Q: What does PBE0@PBE give for LiO4Cl (Cmcm, no. 63)?
A: The calculated Eg is 8.93 eV.

Q: What does LDA give for AgAsSe2 (R-3m, no. 166)?
A: The density of states within about 0.2 eV of the Fermi energy is 0.196 states/eV per atom and the Fermi-surface average of vF is 5.771 10⁵ m/s.

Task: estimate the PBE+D3(BJ) result for MoW3S8 (P-6m2, no. 187) (biaxially strained by +1.5% in the (0001) plane).
Answer: volume per atom 17.8 Å³ per atom

Task: estimate the PBEsol result for Ti5ZrN6 (C2/m, no. 12) (+1.2% strain applied along the [010] axis).
Answer: calculated Eg 0.00 eV

Task: estimate the PBEsol result for HfZrGe2O8 (Amm2).
Answer: electron effective mass 0.25 m₀

Q: What does PBEsol give for In4LiF5 (R-3m)?
A: The calculated density is 6.188 g/cm³, the mean nearest-neighbor separation is 2.480 Å, the cell parameter a is 3.139 Å, the cell parameter along the c axis is 52.96 Å and the average of the 6 shortest interatomic distances from the In site is 2.653 Å.

Q: What does PBE give for bcc iron?
A: The single-crystal elastic constant C12 is 144.5 GPa, the single-crystal elastic constant C44 is 97.10 GPa, the max. atomic spin moment ms is 2.194 μB, the isotropic Poisson ratio (VRH) is 0.308, the polycrystalline longitudinal sound velocity is 6.032 km s⁻¹ and the polycrystalline shear wave velocity is 3.175 km s⁻¹.
In experiments on it, the C12 is 134.7 GPa (α, single crystal), the C44 is 118 GPa (cubic, single crystal, 298 K, adiabatic), the ordered moment is 2.18 μB (for Fe, net of 3d and 4s parts, neutron diffraction), the Poisson's ratio is 0.29 (polycrystal, 295 K), the longitudinal speed of sound is 5.95 km/s (polycrystal, 295 K) and the transverse speed of sound is 3.23 km/s (polycrystal, 293 K).

Q: What does MACE-MPA-0 (machine-learned potential) give for Zr2HfSe6 (Immm, no. 71) (remark: without LO-TO splitting)?
A: The highest Γ-point phonon frequency is 192 cm⁻¹.